Computed values

CdAg2GeTe4 [I-4] by a fit to the RPA's screening (on r2SCAN's bands) => inverse range of the screening 1.14 Å⁻¹
Zr5RbS8 [C2/m] by r²SCAN => volume 22.3 Å³/atom
Zn12Mg3CaSe16 [I-4m2] by r2SCANh => theoretical band gap with spin-orbit coupling 2.60 eV, density 4.67 g/cm³, energy above competing phases 45 meV/atom
ZnInSbTe [R3m] by r2SCAN+rVV10 => formation energy -0.32 eV/atom
Ga2Cd2O5 [Pbca] by r²SCAN => formation energy -1.68 eV/atom
Ti7HfPb16O32 [Cm], no spin by r2SCANh => theoretical band gap 3.58 eV
Mn2LaSr3O8 [Amm2] by r²SCAN => elongation of the equilibrium shape 1.02, flatness of the equilibrium shape 1.24, share of the equilibrium shape on its main form of face 38 %, mean surface energy of the equilibrium shape 1.01 J/m², formation energy of a 5 nm particle -2.806 eV per atom, sphericity of the equilibrium shape 0.86
In8Sc7LaSe16 [C2/m], (001) surface by r²SCAN (remark: perhaps lowered by a distortion) => surface energy 0.10 J/m2
VTiO3 [R3c], (11-20) surface by r²SCAN => adsorption energy of whole CO2 in r2SCAN -0.91 eV
Sr2Ge2Se5 [P21/c] by r²SCAN => theoretical band gap 1.65 eV
Pt8Te [I4/mmm] by r²SCAN => formation energy 0.03 eV/atom
In3ScS6 [R3], (11-20) surface, atoms: as cut by r2SCAN+rVV10 => semilocal ionisation energy 6.89 eV, semilocal electron affinity 4.99 eV
NbCrCa2O6 [P21/c] by r2SCAN+U => net magnetic moment 0.00 μB/atom
AlInZnO4 [Cmcm], (110) surface by r²SCAN => surface energy 1.16 J/m2
Co4Y3 [Immm] by r²SCAN => density 6.16 g/cm³, energy above competing phases 22 meV/atom, cohesive energy 4.57 eV/atom, states at Fermi level 0.23 per eV per atom
PtSi2 [Pnnm], dilute P dopant by r²SCAN => heat of solution of P -0.24 eV, heat of solution of P at saturation 0.44 eV, change of volume by one atom of P -1.2 Å³
ZnPr2 [I4/mmm] by r²SCAN (remark: 4f moments left out) => largest atomic moment 0.17 μB, magnetisation 0.10 T, size of the spin polarisation at Fermi level 16 %
AlU2 [P6/mmm], (20-21) surface by r²SCAN => work function 3.39 eV
MoDyB4 [Pbam] by r2SCAN+rVV10 (remark: 4f moments left out) => net magnetic moment 0.00 μB/atom
Co5Fe2 [C2/m], (20-3) surface by BEEF-vdW, on RPBE's structures => adsorption energy of O by BEEF-vdW -0.57 eV
C [Fd-3m], Zn_{C} by the study of a defect (r2SCAN, against HSE06's band edges) => defect's formation energy in mid-gap, under the growth that favours it 9.51 eV
MgY6Si2S14 [P3] by r²SCAN => theoretical least direct gap 2.63 eV; vs experiment: MgY6Si2S14 (hexagonal, P63): band gap = 2.26 eV
GeSb2Se4 [R-3m], (0001) surface, slab: large by the study of adsorption in HSE06+D4 (starting from r2SCAN+rVV10's structures) => adsorption energy of CO by HSE06+D4 -0.11 eV
In3AlO6 [R-3], gap: HSE06, wavelength: 589, thickness: 500 by r2SCAN+rVV10 with independent particles and HSE06's gap, at long wavelengths => long-wave refractive index by independent particles 1.92, long-wave birefringence by independent particles 0.015
thortveitite-type In2Si2O7, (110) surface by HSE06, as a correction to r2SCAN+rVV10 => ionisation energy by HSE06 8.60 eV, electron affinity by HSE06 at the most stable face 3.83 eV
Hf2Y2Sr2O9 [P-3c1] by an estimate of Ce³⁺'s light (PBEsol ΔSCF and a learned potential's force constants, scaled to measurement) => estimated energy of Ce³⁺'s 5d-4f emission 2.76 eV
PrIrCl [P-3m1] by r2SCAN+D4 (remark: 4f moments left out) => net magnetic moment 0.00 μB/atom
In3MnBi12O28 [P1] by r2SCANh => formation energy -1.25 eV/atom
Ba2P2Se6 [P21/c] by r²SCAN => volume 29.6 Å³/atom; vs experiment: volume = 28.68 Å³/atom (diffraction)
PtLaSr [Pnma], (001) surface by r2SCAN+rVV10 => work function 2.55 eV
Th2Ge [I4/mcm] by r2SCAN+rVV10 => net magnetic moment 0.00 μB/atom
AlAgSeS [Cc] by G₀W₀@r2SCAN (with r2SCAN's spin-orbit coupling added) => theoretical excess of the least direct gap over the band gap by G0W0 with spin-orbit coupling 0.00 eV